First-principles data

When Rh2O3(II)-type gallium sesquioxide is calculated with PBEsol (remark: doubtful), the direction-averaged hole mass mh (harmonic mean) is 1.918 m₀.
We ran PET-OMAD-S+D3(BJ) (machine-learned potential) on KSnP (space group P63mc) and found that its frequency of the lowest Γ-point optical mode (negative values denote imaginary frequencies) is 46.39 cm^-1.
We ran HSE06@PBE on AlSb (space group F-43m) and found that its calculated Eg is 1.78 eV. Experimentally, AlSb (F-43m) has a band gap of 1.6 eV (sphalerite, 298 K).
When alpha-elemental tin (space group Fd-3m) is calculated with GFN1-xTB (tight binding), the Vickers hardness (empirical model) is 2.711 GPa, the longitudinal sound velocity vl (polycrystalline) is 3.800 km/s, the aggregate shear-wave velocity VS is 1.771 km/s and the Debye temperature derived from elastic moduli is 182.5 K. Experimentally, Sn (Fd-3m) has a Debye temperature of 210 K (gray, calorimetric, low-temperature limit). Experimentally, Sn (I41/amd) has a longitudinal speed of sound of 3.32 km/s (293 K, isotropic solid) and a transverse speed of sound of 1.67 km/s (298 K). Experimentally, Sn (bct, I41/amd) has a Vickers hardness of 5 kgf/mm² (annealed).
When CdMg4S5 (space group R3m) is calculated with PET-OMAD-S (machine-learned potential), the mean atomic volume is 23.0 Å³ per atom.
When La2IrSn4 (space group Amm2) (+2% biaxial strain in the (010) plane) is calculated with SevenNet-0 (machine-learned potential), the elastic strain energy is 5.305 meV/atom and the average in-plane stress (tensile positive) is 1.490 GPa.
When BiSbTe3 (space group Cc) is calculated with PET-MAD-S 1.6 (machine-learned potential), the modulus of rigidity (Hill average) is 7.21 GPa, the Hill-averaged Young's modulus is 18.88 GPa, the isotropic Poisson ratio (VRH) is 0.310, the longitudinal sound velocity vl (polycrystalline) is 1.977 km/s, the aggregate shear-wave velocity VS is 1.038 km/s and the Debye temperature derived from elastic moduli is 105.2 K.
When double perovskite La2CrFeO6 (space group P21/c) is calculated with PBE+U, the formation energy from the elements is -3.03 eV per atom.
We ran PBEsol on ordered Sn0.5Si0.5C (space group P3m1) (on the lattice of PbSiC2) and found that its avg. NN distance rNN is 2.017 angstrom and its ⟨d⟩ from the Sn site to its 4 NNs is 2.165 angstrom.
We ran MACE-MPA-0 (machine-learned potential) on WPN3 (space group Amm2) and found that its frequency of the lowest Γ-point optical mode (negative values denote imaginary frequencies) is 68.50 cm^-1.
We ran PBE+D3(BJ) on PtMoSe3Te (space group P3m1) and found that its density ρ is 8.666 g/cm3, its avg. NN distance rNN is 2.576 angstrom, its unit-cell parameter a is 3.376 angstrom, its lattice parameter c is 12.72 angstrom and its ⟨d⟩ from the Pt site to its 6 NNs is 2.639 angstrom.
We ran PBE on cubic dirubidium sulfide (-3% biaxial strain in the (001) plane, other dimensions held) and found that its avg. NN distance rNN is 3.311 angstrom, its shortest Rb–neighbor distance in the first coordination shell is 3.311 angstrom and its distance from Rb to its farthest first-shell neighbor is 3.311 angstrom.
When Ag3Cu3Sn2 (space group Pm) (-1.6% uniaxial strain along [001]) is calculated with PET-OMat-S (machine-learned potential), the elastic strain energy is 0.630 meV/atom and the σ (uniaxial, tension positive) is -0.765 GPa.
We ran PET-MAD-S 1.6 (machine-learned potential) on a sheet of germanium(II) telluride (+2% biaxial strain in its plane) and found that its elastic strain energy is 4.882 meV/atom and its mean in-plane 2D stress (positive = tensile) is 0.776 N/m.
We ran MACE-MPA-0 (machine-learned potential) on orthorhombic perovskite potassium metaniobate (started as Pm) and found that its mean atomic volume is 13.7 Å³ per atom. As measured, it has a volume of 12.94 Å³/atom (diffraction).
When YAl4N5 (space group I4/mmm) is calculated with r²SCAN, the me* is 0.25 m₀.